Simulation summary

formula & space group & case & functional & remark & result & experiment \\
\hline
Mg$_{2}$Cu$_{6}$C & Fm-3m, #225 & - & PET-MAD-S 1.6 (machine-learned potential) & - & energy of formation 0.13 eV per atom & - \\
TiTaWAl & P4mm & - & rev-vdW-DF2 & - & density of states within about 0.4 eV of the Fermi level 0.578 states/eV per atom & - \\
Sn3SiO8 & P-4m2 & at 2.5 GPa & HSE & - & volume 12.2 Å³ per atom & - \\
η-Ti$_{3}$N$_{2}$ & R-3m, #166 & - & HSE & - & energy of formation -1.23 eV per atom & - \\
BeCd$_{4}$S$_{5}$ & I-4, #82 & - & GGA-PBEsol & - & bulk modulus 67 GPa & - \\
Mn2PtNi9 & P-3m1 & - & MACE-MPA-0 (machine-learned potential) & without LO-TO splitting & top optical phonon 261 cm⁻¹ & - \\
ordered ZnS$_{0.25}$Se$_{0.75}$ & P3m1, #156 & - & HSE & - & computed band gap 2.45 eV & - \\
InAl$_{5}$As$_{3}$Sb$_{3}$ & P3m1, #156 & - & r²SCAN & - & lattice constant a 4.243 Å; lattice constant c 20.80 Å; density 4.298 g/cm³; mean distance to the nearest neighbour 2.552 Å & - \\
HfTiSe2Te2 & P3m1 & on the lattice of HfZrSe2Te2 & rVV10 & without LO-TO splitting & top optical phonon 245 cm⁻¹ & - \\
Sr$_{2}$HfSnO$_{6}$ & C2/m, #12 & - & MACE-MPA-0 (machine-learned potential) & - & volume 13.8 Å³ per atom & - \\
RuAgZn$_{2}$ & P4/mmm, #123 & at the lattice parameters of RuCuZn$_{2}$ & GGA-PBEsol & - & density of states within about 0.2 eV of the Fermi level 0.355 states/eV per atom; Drude plasma energy (mean over directions) 5.308 eV; Drude plasma energy (in the basal plane) 5.648 eV; Drude plasma energy (along c) 4.552 eV; resistivity times mean free path, ρλ (mean over directions) 11.29 10⁻¹⁶ Ω m²; resistivity times mean free path, ρλ (in the basal plane) 9.677 10⁻¹⁶ Ω m² & - \\
SnSe & Fmm2 & - & LDA & doubtful & mean Fermi velocity 5.304 10⁵ m/s & - \\
ordered Cd$_{0.375}$Mg$_{0.625}$S$_{0.75}$Se$_{0.25}$ & P3m1, #156 & - & GGA-PBEsol & - & hole mass (harmonic mean over directions) 0.425 m_e; shear modulus (Hill average) 17.07 GPa; Young's modulus (Hill average) 46.48 GPa; elastic constant C11 80.76 GPa; elastic constant C12 48.32 GPa & - \\
Be$_{3}$MgS$_{3}$Se & P3m1, #156 & - & HSE & without LO-TO splitting & top optical phonon 638 cm⁻¹ & - \\
SrMgCdN$_{2}$ & I4mm, #107 & - & GGA-PBEsol & - & lowest optical phonon at the zone centre (negative if imaginary) -178.3 cm⁻¹ & - \\
ordered W$_{0.375}$Mo$_{0.625}$ & C2, #5 & - & PET-OMAD-S (machine-learned potential) & without LO-TO splitting & top optical phonon 257 cm⁻¹ & - \\
Mg$_{3}$TaN$_{3}$ & Cmcm, #63 & biaxial ε$_{∥}$ = -1%, (100) plane & r²SCAN+SOC & - & energy relative to the unstrained cell 1.060 meV/atom; mean in-plane stress, positive in tension -1.319 GPa & - \\
discandium carbide & R-3m, #166 & - & SCAN & - & computed band gap 0.00 eV & - \\
LaScCu2Ga2 & P-3m1 & at 3 GPa & HSE & - & lowest optical phonon at the zone centre (negative if imaginary) 77.26 cm⁻¹ & - \\
LiScPtSi & F-43m, #216 & biaxial ε$_{∥}$ = -2%, (001) plane & SCAN & - & computed smallest direct gap 1.743 eV & - \\
cubic copper nitride & - & - & r²SCAN & - & volume 13.6 Å³ per atom & volume 13.87 Å³/atom (diffraction) \\
V2MoCr & Fm-3m & +1.5% uniaxial strain along [110] & HSE & - & volume 13.0 Å³ per atom & - \\
Ba$_{2}$GaNbO$_{6}$ & Fm-3m, #225 & biaxial ε$_{∥}$ = -3%, (111) plane & r²SCAN & - & volume 12.6 Å³ per atom & - \\
VSCl & C2/m, #12 & - & r²SCAN+D3(BJ) & doubtful & bulk modulus 36 GPa & - \\
ordered Mg$_{0.5}$Zn$_{0.5}$Se & Pmn2$_{1}$, #31 & - & PET-OMAD-S (machine-learned potential) & doubtful: it relaxed to a cell whose proportions differ from the given one's by over 8%; without LO-TO splitting & top optical phonon 268 cm⁻¹ & - \\
chalcopyrite silver gallium selenide & - & +1.6% axial strain in the [110] direction & HSE & without LO-TO splitting & top optical phonon 242 cm⁻¹ & unstrained AgGaSe2 (I-42d): highest zone-centre phonon 252.1 cm⁻¹ (polarised infrared spectroscopy) \\
CrNi2Ag & P4/mmm & at 10 GPa & BLYP & - & density of states within about 0.2 eV of the Fermi level 0.942 states/eV per atom; mean Fermi velocity 3.173 10⁵ m/s & - \\
In$_{3}$AlN$_{2}$SbP & Cm, #8 & - & GGA-PBEsol & - & density of states within about 0.4 eV of the Fermi level 0.120 states/eV per atom; highest zone-centre vibration of the computed cell 648.0 cm⁻¹ & - \\
antimony oxysulfide & Cmc2$_{1}$, #36 & - & r²SCAN+D3(BJ) & doubtful: it relaxed to a cell whose proportions differ from the given one's by over 8% & computed band gap 0.75 eV & - \\
Na2CuSiS2Se2 & Fmm2 & - & PET-OMAD-S (machine-learned potential) & - & energy of formation -0.64 eV per atom & - \\
ordered CuAlSe$_{0.5}$S$_{1.5}$ & Pm, #6 & - & HSE06+BSE & - & binding energy of the lowest direct exciton 0.617 eV; energy of the lowest bright exciton 3.659 eV; refractive index at 589 nm with excitons 2.318 & - \\
HfZr$_{2}$ & P-62m, #189 & - & WC & - & density of states within about 0.2 eV of the Fermi level 1.009 states/eV per atom & - \\